With BLYP, we obtain for phenacite-type Li2WO4 an a of 14.654 Å and a c-axis lattice parameter of 9.767 Å. As measured, it has a = 14.361 Å (trigonal, 300 K, powder XRD).
Calculations on Ba(IO3)2·H2O in C2/c with vdW-DF2 yield an a of 13.575 Å, a cell parameter along the b axis of 8.234 Å, a c-axis lattice parameter of 9.213 Å and a ∠(a, c) of 131.18 deg. Experiment gives it b = 7.981 Å (single crystal, 295 K, single-crystal X-ray diffraction, on the paper's own axes).
With B3LYP, we obtain for BaEr2ZnO5 in Pnma an a of 12.348 Å, a cell parameter along the b axis of 5.717 Å and a c-axis lattice parameter of 7.107 Å. In the lab, it shows a = 12.303, b = 5.697, c = 7.048 Å (diffraction, on the paper's own axes).
Calculations on Tb4GaSbS9 in Aea2 with vdW-DF2 yield an a of 13.922 Å, a cell parameter along the b axis of 14.336 Å and a c-axis lattice parameter of 14.545 Å. Measurements on Tb4GaSbS9 (Aea2) find a = 13.53, b = 13.85, c = 14.05 Å (293 K, diffraction, on the paper's own axes).